Calculated properties

In experiments on Cu2As (P4/nmm), the volume is 14.21 Å³/atom (diffraction). With HSE, we obtain for Cu2As in P4/nmm a V/N of 14.2 Å^3/atom.
With MACE-MPA-0 (machine-learned potential), we obtain for Sr2CaO2ClBr in I4mm, no. 107 a V/N of 21.8 Å^3/atom.
With GGA-PBEsol, we obtain for SnGe4C in P3m1, no. 156 a V/N of 20.9 Å^3/atom.
With HSE12s, we obtain for Pt4Zn6LiAu in I4/mmm a V/N of 14.5 Å^3/atom.
With r2SCAN+rVV10, we obtain for LaOs2B2 in Fddd, no. 70 a V/N of 15.3 Å^3/atom.
With GGA-PBEsol, we obtain for CdHg2S2Se in Cmc21 a V/N of 26.2 Å^3/atom.
Calculations on YTi2N3 in I4/mmm, no. 139 (under 3 GPa) with GGA-PBEsol yield a V/N of 10.9 Å^3/atom.
With SCAN+rVV10, we obtain for WS in I41md, no. 109 a V/N of 14.2 Å^3/atom.
Calculations on ordered K1.5Rb0.5AgBi in Pm, no. 6 with PET-OMat-S (machine-learned potential) yield a V/N of 38.5 Å^3/atom.
Calculations on Ti2SnN in R-3m with rVV10 yield a V/N of 15.2 Å^3/atom.
In experiments on PbO2 (P42/mnm), the volume is 13.88 Å³/atom (diffraction). Calculations on PbO2 in C2/m, no. 12 with r²SCAN yield a V/N of 14.7 Å^3/atom.
With r²SCAN, we obtain for Li2HgBr4 in I-42m, no. 121 (under 0.5 GPa) a V/N of 28.2 Å^3/atom.